First-principles data

At the GGA-PBEsol level, a HfNF(1 1 0) slab [F-43m] (12.7 Å film) shows a surface energy σ of 1.13 J/m^2.

At the r²SCAN level, CdHg2SeTe2 [P3m1] shows a unit cell dimension a of 4.551 angstrom, a c-axis length of 11.13 angstrom, a density ρ of 7.050 g/cm3, a ⟨d_NN⟩ of 2.760 angstrom and a separation of the closest pair of atoms of 2.690 angstrom.

According to GGA-PBEsol, the (001) surface of NbIrSi [Pnma] (10.9 Å film) has a surface energy σ of 3.13 J/m^2.

At the GGA-PBEsol level, a neutral Ta-on-Cu antisite defect (TaCu) (site 2 of 3) in ordered Cu3Ta0.5Nb0.5Te4 [P-42m] (32-atom cell) (remark: doubtful: the moment doesn't fit the electron count, so bands are partly filled on this k-mesh) shows a M_tot per cell of 0.887 μ_B and a largest local magnetic moment (spin contribution) of 0.281 μ_B.

According to PBE+D3(BJ), ordered NbWS2.5Te1.5 [Pm] has a formation energy from the elements of -0.73 eV atom⁻¹.

At the r²SCAN level, Si-site Mn (MnSi) in ordered Ge0.8Si0.2 [I-4m2] (1 in 6) shows an energy of substitution of 1.39 eV.

According to r2SCAN+rVV10, ordered Sn0.5Si0.375Ge0.125O2 [Imm2] has an effective mass of electrons of 0.29 m₀.

At the GGA-PBEsol level, the (100) surface of Sc2InAl2N5 [C2/m] (17.6 Å film) shows an IP of 3.98 eV.

According to LDA, MnCoSi [Pnma] has a unit cell dimension a of 5.495 angstrom, a b of 3.551 angstrom, a c-axis length of 6.676 angstrom, a density ρ of 7.240 g/cm3, a ⟨d_NN⟩ of 2.269 angstrom and an average distance d_avg from Co to the 4 nearest atoms of 2.213 angstrom. Experiment gives it a = 5.857, b = 3.688, c = 6.856 Å (diffraction, on the paper's own axes).

At the HSE level, a MgCd2O3(11-20) slab [P3m1] (7.0 Å film) shows a calculated minimum vertical band gap of 2.384 eV.

According to B3LYP, InGaZnO4 [R3m] has a calculated widest DOS gap near the Fermi level E_F of 3.308 eV and a calculated HOMO-LUMO energy gap ΔE_HL of 3.308 eV. As measured, InGaZnO4 (R-3m) has a band gap of 3.27 eV (powder, optical gap).

According to GGA-PBE, a TiTaSi4(1 1 0) slab [C2/m] (10.3 Å film) has a surface energy σ of 1.66 J/m^2.

At the r2SCAN+D3(BJ) level, an ultrathin sheet of 3R-MoSSe (3 layers) shows an energy of cleavage of 0.53 J/m^2.

At the SevenNet-l3i5 (machine-learned potential) level, FeCoB2 [Amm2] shows a bulk elastic modulus of 278 GPa.

According to GGA-PBE, Nb-site Zr (ZrNb) in NbWAl10 [P312] (1 in 4) has an energy of substitution of 0.43 eV.

At the GGA-PBEsol level, a CrB-type CaSi(0 0 1) slab (3.9 Å film) shows a surface energy σ of 0.96 J/m^2.

At the SevenNet-0 (machine-learned potential) level, Ni2InSb [Pmn21] shows a bulk elastic modulus of 107 GPa.

According to MACE-MPA-0 (machine-learned potential), a neutral Pt vacancy in K2PtBr4 [P4/mmm] (under +2.4% of biaxial strain in the (001) plane (on the ordered crystal's own axes), 28-atom cell, from the pure elements) has a ΔE_f of 1.49 eV.

At the revTPSS level, the (010) surface of alpha-SnS [Pnma] (10.1 Å film) (remark: doubtful: it includes the strain energy of another functional's geometry) shows a surface energy σ of 0.43 J/m^2.

According to r2SCAN+rVV10, Ga2AlNAs2 [Pm] has a calculated HOMO-LUMO energy gap ΔE_HL of 0.000 eV.

At the GGA-PBE level, TaNbP2 [Imm2] shows a mean atomic volume of 15.9 A^3/atom.

According to GGA-PBEsol, a L10 NiFe(1 1 0) slab (8.9 Å film) (remark: doubtful: the k-mesh, or the interpolation on it, may be too coarse) has a mean density of states in a window of roughly ±0.2 eV centred on E_F of 0.868 states/eV per atom and a degree of spin polarisation around E_F of -68.66 %.

At the WC level, an IrCS4(0 1 0) slab [P21/c] (5.7 Å film) (remark: doubtful: it includes the strain energy of another functional's geometry) shows a surface energy σ of 0.65 J/m^2.

At the TPSS level, ordered Ge0.5Si0.5O2 [I41md] shows a hole effective mass (harmonic mean over directions) of 1.246 m₀.

At the GGA-PBEsol level, Li3Cu2Cl5 [C2/m] shows a hole effective mass (harmonic mean over directions) of 2.474 m₀.

At the GGA-PBEsol level, a rh-In2O3(0001) slab (7.3 Å film) shows an IP of 6.77 eV. In the lab, In2O3 (Ia-3) shows an ionisation energy of 8.15 eV.

At the LDA level, ordered GeS0.5Se0.25Te0.25 [Pm] shows a calculated bandgap energy of 0.58 eV.

At the r²SCAN level, Sn-site Pb (PbSn) (site 2 of 2) in Cu5AuSn2 [Amm2] (12.5% Pb) shows a mean density of states in a window of roughly ±0.4 eV centred on E_F of 0.258 states/eV per atom.

According to GGA-PBEsol, a (101)-cut slab of MnGa (about 9 Å thick ({111} on the underlying cubic axes), with Hg for the outermost Ga) has a mean density of states in a window of roughly ±0.2 eV centred on E_F of 0.780 states/eV per atom, a degree of spin polarisation around E_F of -42.68 % and a largest local magnetic moment (spin contribution) of 3.389 μ_B.

According to HSE06@PBE, the (100) surface of SiGe [Pmma] (15.8 Å film, hydrogen-capped) has a calculated bandgap energy of 1.37 eV. Experimentally, Si0.5Ge0.5 (alloy, amorphous) has an optical gap of 1.45 eV (film, hydrogenated a-Si,Ge:H, about 50 at.% Ge, glow discharge, Tauc plot).

At the PBE+D3 level, a neutral Ge interstitial in LaAl2Ge2 [P-3m1] (under -1.5% of biaxial strain in the (0001) plane, 45-atom cell) shows a mean density of states in a window of roughly ±0.4 eV centred on E_F of 0.356 states/eV per atom.

At the PBE0+D3(BJ)-ATM level, Li4AgCuSb2 [R3m] shows a calculated minimum vertical band gap of 1.771 eV.